DFT results

At the MS-PBEl level, the (10-11) surface of CuAl4 (R-3m) (12.1 Å film) shows a calculated VBM–CBM gap of 0.00 eV.

At the PBEsol+DMFT level, Zr3RuO (Cmcm) shows a calculated VBM–CBM gap of 0.00 eV.

According to mBEEF, WP (P-6m2) has a calculated VBM–CBM gap of 0.00 eV. In the lab, WP (Pnma) shows a band gap of 0 eV (a metal, no gap).

At the HISS level, RhBa<sub>3</sub>C<sub>3</sub>N<sub>3</sub>(0001) surface (P6<sub>3</sub>/m) (film 5.7 angstroms in thickness) shows a calculated VBM–CBM gap of 0.52 eV.

At the GGA-PBEsol level, TaZrC<sub>2</sub>(010) surface (Pmmn) (film 4.6 angstroms in thickness) shows a calculated VBM–CBM gap of 0.00 eV.

At the r²SCAN+D3(BJ) level, RuZr<sub>2</sub>Ge<sub>2</sub>(100) surface (P4/mbm) (film 16.1 angstroms in thickness) shows a calculated VBM–CBM gap of 0.00 eV.

At the r2SCAN meta-GGA level, Al<sub>2</sub>GaCo<sub>3</sub>(110) surface (P4/mmm) (film 8.0 angstroms in thickness) shows a calculated VBM–CBM gap of 0.00 eV.

At the HSE06 hybrid DFT level, Al3P2Sb (Imm2) shows a calculated VBM–CBM gap of 1.31 eV.